Computed values

Task: estimate the SevenNet-l3i5 (machine-learned potential) result for MgZn2HgTe4 (I-42m).
Answer: volume 33 Å³/atom

Q: What does PBE+D3(BJ) give for zinc-blende AlP?
A: The volume is 20 Å³/atom.

Q: What does r²SCAN+D3(BJ) give for ilmenite LiNbO3?
A: The volume is 11 Å³/atom.
When it is measured, the volume is 11.26 Å³/atom (diffraction).

Task: estimate the PET-OMAD-S (machine-learned potential) result for rhombohedral ScAlSb2 (R3m, no. 160).
Answer: volume 32 Å³/atom

Task: estimate the PET-OMat-S+D3(BJ) (machine-learned potential) result for β-ZrNCl.
Answer: volume 17 Å³/atom
As measured, it has a volume of 17.29 Å³/atom (diffraction).

Q: What does PBEsol give for cubic K2CrF6?
A: The volume is 15 Å³/atom.

Q: What does r2SCAN give for orthorhombic Cd2HgSTe2 (Imm2, no. 44)?
A: The volume is 32 Å³/atom.

Q: What does PBE give for tetragonal LiCoAs (P4/nmm, no. 129)?
A: The volume is 14 Å³/atom.

Task: estimate the LDA result for orthorhombic ZrAs2 (Pnma, no. 62).
Answer: volume 18 Å³/atom
As measured, it has a volume of 18.87 Å³/atom (diffraction).

Task: estimate the PET-OMat-S (machine-learned potential) result for AlInGa4P3As3 (P1).
Answer: volume 23 Å³/atom

Q: What does LDA give for chalcopyrite NaPN2 (I-42d)?
A: The volume is 11 Å³/atom.
Measurements on it find a volume of 10.78 Å³/atom (diffraction).

Task: estimate the PBEsol result for Cs5RbO6 (Imm2).
Answer: volume 25 Å³/atom

Task: estimate the RPBE result for cubic ordered GeTe0.25S0.75 (Pm-3m, no. 221).
Answer: volume 23 Å³/atom

Task: estimate the PBEsol result for orthorhombic ordered Ta0.5Nb1.5Se8I (I222, no. 23).
Answer: volume 26 Å³/atom

Q: What does PBEsol give for tetragonal Sr4Nb2TiPbO12 (P4/mmm, no. 123)?
A: The volume is 14 Å³/atom.

Task: estimate the LDA result for trigonal TiS2 (P-3m1, no. 164).
Answer: volume 17 Å³/atom
In experiments on it, the volume is 19.14 Å³/atom (diffraction).

Q: What does r2SCAN give for hexagonal SrGaGe (P-6m2, no. 187)?
A: The volume is 25 Å³/atom.

Q: What does MACE-MPA-0 (machine-learned potential) give for tetragonal AgO (remark: doubtful: it relaxed to a cell whose proportions differ from the given one's by over 8%)?
A: The volume is 14 Å³/atom.
As measured, it has a volume of 13.31 Å³/atom (diffraction).

Q: What does PET-OMAD-S (machine-learned potential) give for monoclinic IrPtSi2 (P2_1/m, no. 11)?
A: The volume is 14 Å³/atom.

Q: What does PBEsol give for CuAu-ordered In0.5Ga0.5Sb?
A: The volume is 31 Å³/atom.

Q: What does PBE give for VPtNi (Imm2)?
A: The volume is 13 Å³/atom.

Task: estimate the MACE-MPA-0 (machine-learned potential) result for tetragonal RuAl2 (I4/mmm, no. 139).
Answer: volume 14 Å³/atom

Q: What does r2SCAN give for cubic BaTiO3 (Pm-3m, no. 221)?
A: The volume is 13 Å³/atom.
Experiment gives BaTiO3 (Pm-3m) a volume of 13.61 Å³/atom (diffraction).

Task: estimate the PET-OMAD-S (machine-learned potential) result for CsRb2Sn3I9 (P-3m1).
Answer: volume 46 Å³/atom

Q: What does PBE give for monoclinic NiPt3GeSi3 (Pm, no. 6)?
A: The volume is 15 Å³/atom.

Task: estimate the PBE+D3(BJ) result for tetragonal In2PN (P-4m2, no. 115).
Answer: volume 21 Å³/atom

Task: estimate the PBE+D3(BJ) result for monoclinic SbAs7S12 (Pm, no. 6).
Answer: volume 21 Å³/atom

Task: estimate the r2SCAN result for xenotime YPO4 (I41/amd).
Answer: volume 12 Å³/atom
In experiments on it, the volume is 11.87 Å³/atom (diffraction).

Task: estimate the PBEsol result for trigonal ordered Si1.5Sn0.5C (P321, no. 150).
Answer: volume 14 Å³/atom

Q: What does r2SCAN give for cubic CuAu3Ag2Sn2 (Pn-3m, no. 224)?
A: The volume is 19 Å³/atom.

Q: What does PET-OMat-S+D3(BJ) (machine-learned potential) give for monoclinic TeSe (P2, no. 3)?
A: The volume is 29 Å³/atom.

Task: estimate the PBEsol result for monoclinic ordered Al0.25In0.5Ga0.25Te0.5Se0.5 (C2, no. 5).
Answer: volume 27 Å³/atom